DFT results

When ordered Mg0.4Hg0.2Zn0.4Te (space group R3m) is calculated with vdW-DF3-opt2, the calculated energy band gap is 0.53 eV.
When ZrS3 (space group P21/m) is calculated with HISS+SOC, the calculated energy band gap is 2.39 eV. Measurements on ZrS3 (P21/m) find an optical gap of 2.08 eV (ZrSe3 type, single crystal, indirect exciton gap, E perpendicular to b, optical absorption).
We ran DFT-HSE06 on Sn3O4 (space group P21/c) (biaxially strained by +1.2% in the (100) plane) and found that its calculated energy band gap is 2.58 eV. In the lab, Sn3O4 (P21/c) shows a band gap of 2.61 eV (nanostructure, diffuse reflectance).
When ordered Mg0.25Zn0.75S (space group P-43m) (biaxially strained by -4.5% in the (001) plane) is calculated with OFR2, the calculated energy band gap is 2.53 eV. In experiments on Mg0.25Zn0.75S (alloy, P63mc), the band gap is 3.95 eV (film, 300 K, optical transmission).
We ran PBEsol+D3 on CaCuSb (space group P63/mmc) and found that its calculated energy band gap is 0.00 eV.
When Cu5Al (space group F-43m) is calculated with DFT-HSE06, the calculated energy band gap is 0.00 eV.
We ran DFT-HSE06 on BiAlF6 (space group R-3) (at 16 GPa) and found that its calculated energy band gap is 6.74 eV.
We ran DFT-HSE06 on InTaO4 (space group C2/m) and found that its calculated energy band gap is 5.18 eV.